compound, space group, case, experiment, theory, result
tetragonal yttrium fluorosulfide, -, -, -, r2SCAN+D3(BJ)+SOC, calculated smallest direct gap 1.688 eV
ordered InTe0.5Se0.5, No. 164, -, -, HSE12s, calculated smallest direct gap 0.950 eV
ordered MgS0.5Se0.5, No. 122, "(110) facet, 12.3 Å thick", -, DFT (r2SCAN), calculated smallest direct gap 3.599 eV
bismuth niobate, No. 15, -, "BiNbO4 (P-1): band gap = 3.36 eV (powder, diffuse reflectance)", HISS+SOC, calculated smallest direct gap 4.061 eV; hole mass (harmonic mean over directions) 0.698 m_e
BeHgS2, No. 33, "(100) facet, 9.6 Å thick", -, hybrid DFT (HSE06), calculated smallest direct gap 2.792 eV
NaHClBr, No. 8, "(010) facet, 6.6 Å thick", -, hybrid DFT (HSE06), calculated smallest direct gap 5.413 eV
LaTaN2O, No. 57, -, "LaTaN2O (alloy, Imma): band gap = 2.0 eV (optical measurement)", hybrid DFT (HSE06), calculated smallest direct gap 2.534 eV
LiCaAs, No. 129, "(100) facet, 10.5 Å thick", -, hybrid DFT (HSE06), calculated smallest direct gap 1.361 eV
H2Cd2O3, No. 164, -, -, r2SCAN+D3(BJ), calculated smallest direct gap 1.293 eV
SrO2, Immm, "(100) surface, 6.3 Å film", -, DFT (PBEsol), calculated smallest direct gap 1.653 eV
ordered In0.5Ga0.5F3, No. 148, "(11-20) facet, 12.9 Å thick", -, DFT (LDA), calculated smallest direct gap 3.109 eV
CoI3, No. 148, "ultrathin sheet, 3 monolayers", -, DFT (r2SCAN), calculated smallest direct gap 1.041 eV
Ca2MgS3, Immm, "(100) surface, 11.6 Å film", -, rMS-RPBEl, calculated smallest direct gap 2.322 eV
In3GaP2Sb2, No. 160, "(11-20) facet, 8.6 Å thick", -, hybrid DFT (HSE06), calculated smallest direct gap 1.635 eV
ordered Ba0.5Sr0.5Te, No. 160, "(11-20) facet, 7.0 Å thick", -, PBEsol+D3(BJ), calculated smallest direct gap 1.890 eV
MgZnSSe, No. 160, "(11-20) facet, 4.0 Å thick", -, vdW-DF-cx, calculated smallest direct gap 3.370 eV
Ga5NP3As, R3m, "(11-20) surface, 3.8 Å film", -, hybrid DFT (HSE06), calculated smallest direct gap 3.000 eV
GaAlNAs, No. 31, "(100) facet, 8.7 Å thick", -, DFT (PBEsol), calculated smallest direct gap 1.335 eV
Ca2PF, No. 59, "(010) facet, 8.5 Å thick", -, DFT (PBEsol), calculated smallest direct gap 0.353 eV
Ge2STe, P21/m, "(010) surface, 10.0 Å film", -, HISS, calculated smallest direct gap 1.439 eV
LaBiO2Se, P21/m, "(010) surface, 6.1 Å film", -, mTASK, calculated smallest direct gap 3.294 eV
CaBi2O4, Fdd2, "(010) surface, 8.9 Å film", -, hybrid DFT (HSE06), calculated smallest direct gap 3.386 eV
Mg2HgZnTe4, No. 156, "(11-20) facet, 9.0 Å thick", -, DFT (r2SCAN), calculated smallest direct gap 2.021 eV
Rb2AgPS4, P-1, "(001) surface, 10.1 Å film", "bulk Rb2AgPS4 (P-1): band gap = 2.6 eV (298 K, diffuse reflectance)", HSEsol, calculated smallest direct gap 3.424 eV